Simulation summary

hexagonal boron nitride [P-6m2] was studied in LDA (VWN) (remark: doubtful), where its orientationally averaged effective hole mass (harmonic average) equals 0.911 m_e.

rock-salt sodium bromide [Fm-3m] (at a pressure of 3 GPa) was studied in PBE, where its orientationally averaged effective hole mass (harmonic average) equals 0.889 m_e.

Within PBE, tetragonal yttrium tantalate [P-4m2] (remark: doubtful) is found to have an orientationally averaged effective hole mass (harmonic average) of 1.426 m_e.

Mg3ZrSn2O9 [P-3m1] was studied in r²SCAN, where its orientationally averaged effective hole mass (harmonic average) equals 1.697 m_e.

monoclinic magnesium zinc cadmium oxide (MgZn3Cd2O6) [Cm] was studied in PBE, where its orientationally averaged effective hole mass (harmonic average) equals 0.443 m_e.

Within PBE+D3(BJ), monoclinic W3MoS4Se4 [Pm] (+0.75% [010] uniaxial strain) is found to have an orientationally averaged effective hole mass (harmonic average) of 0.760 m_e, a strain energy E_s of 0.627 meV per atom and a uniaxial stress (tension positive) of 1.526 GPa.

Within r²SCAN, monoclinic magnesium zinc oxide (Mg3Zn5O8) [Pm] (+1% [001] uniaxial strain) is found to have an orientationally averaged effective hole mass (harmonic average) of 0.952 m_e, a strain energy E_s of 0.476 meV per atom and a uniaxial stress (tension positive) of 1.235 GPa.

Within PBEsol, orthorhombic cesium strontium bromide [Pnma] is found to have an orientationally averaged effective hole mass (harmonic average) of 1.192 m_e.

3R-tungsten disulfide (-1% [0001] uniaxial strain) was studied in GFN1-xTB (tight binding), where its orientationally averaged effective hole mass (harmonic average) equals 0.561 m_e, its strain energy E_s equals 0.408 meV per atom and its uniaxial stress (tension positive) equals -0.807 GPa. Experiment gives WS2 (single layer, P63/mmc) a hole mass of 0.4 m_e (monolayer, film, 110 K, ARPES).

Within PBE, zinc-blende silicon carbide (+1.5% biaxial strain parallel to (001)) is found to have an orientationally averaged effective hole mass (harmonic average) of 0.513 m_e. In experiments on unstrained SiC (3C, F-43m), the hole mass is 0.45 m_e.

PbHf2SiO8 [P2] was studied in LDA (remark: doubtful), where its orientationally averaged effective hole mass (harmonic average) equals 1.814 m_e.

rhombohedral Al2AsSb [R3m] was studied in r²SCAN, where its orientationally averaged effective hole mass (harmonic average) equals 0.222 m_e.

Within GLLB-SC, a sheet of Bi2ScSbSe2Te4 is found to have an orientationally averaged effective hole mass (harmonic average) of 0.557 m_e.

hexagonal potassium manganese iodide (KMnI3) [P6_3/mmc] was studied in TPSS, where its orientationally averaged effective hole mass (harmonic average) equals 1.445 m_e and its max. atomic spin moment m_s equals 4.486 μ_B.

trigonal Ge2Ga2O5 [P-3m1] was studied in r²SCAN+rVV10, where its orientationally averaged effective hole mass (harmonic average) equals 1.165 m_e.

Within PBE, W2MoO9 [Cmmm] (remark: doubtful: the gap is so narrow that the bands may be inverted) is found to have an orientationally averaged effective hole mass (harmonic average) of 1.924 m_e.

monoclinic Mo4S5Se3 [Pm] (+1.6% biaxial strain parallel to (001)) was studied in PBE+D3(BJ), where its orientationally averaged effective hole mass (harmonic average) equals 0.712 m_e, its strain energy E_s equals 6.856 meV per atom and its average in-plane stress (σ_xx + σ_yy)/2 (tensile > 0) equals 3.862 GPa.

α-quartz germanium dioxide was studied in PBEsol (remark: doubtful), where its orientationally averaged effective hole mass (harmonic average) equals 4.242 m_e.

Cd2ZnSe3 [I-4m2] (+3% biaxial strain in the (001) plane, other dimensions held) was studied in r²SCAN, where its orientationally averaged effective hole mass (harmonic average) equals 0.249 m_e, its strain energy E_s equals 15.54 meV per atom and its average in-plane stress (σ_xx + σ_yy)/2 (tensile > 0) equals 3.113 GPa.

Within PBE+D3(BJ), monoclinic Mo4SSe7 [Cm] (at a pressure of 2 GPa) is found to have an orientationally averaged effective hole mass (harmonic average) of 0.831 m_e.

Within r²SCAN, monoclinic CuGaSiO4 [Cc] (-0.5% biaxial strain parallel to (001)) (remark: doubtful) is found to have an orientationally averaged effective hole mass (harmonic average) of 5.842 m_e.

Within PBEsol, tetragonal lithium hafnium tungsten oxide (Li2HfWO6) [P4/m] (remark: doubtful) is found to have an orientationally averaged effective hole mass (harmonic average) of 0.539 m_e.

YLuSi2O7 [C2] was studied in PBEsol, where its orientationally averaged effective hole mass (harmonic average) equals 2.574 m_e, its G_VRH equals 62.33 GPa, its aggregate Young's modulus Y (VRH) equals 164.0 GPa, its Voigt-Reuss-Hill Poisson ratio ν_VRH equals 0.316 and its polycrystalline longitudinal sound velocity equals 6.730 km/s.

Within LDA, Sn4AsF4Cl [Cm] (remark: doubtful) is found to have an orientationally averaged effective hole mass (harmonic average) of 0.433 m_e.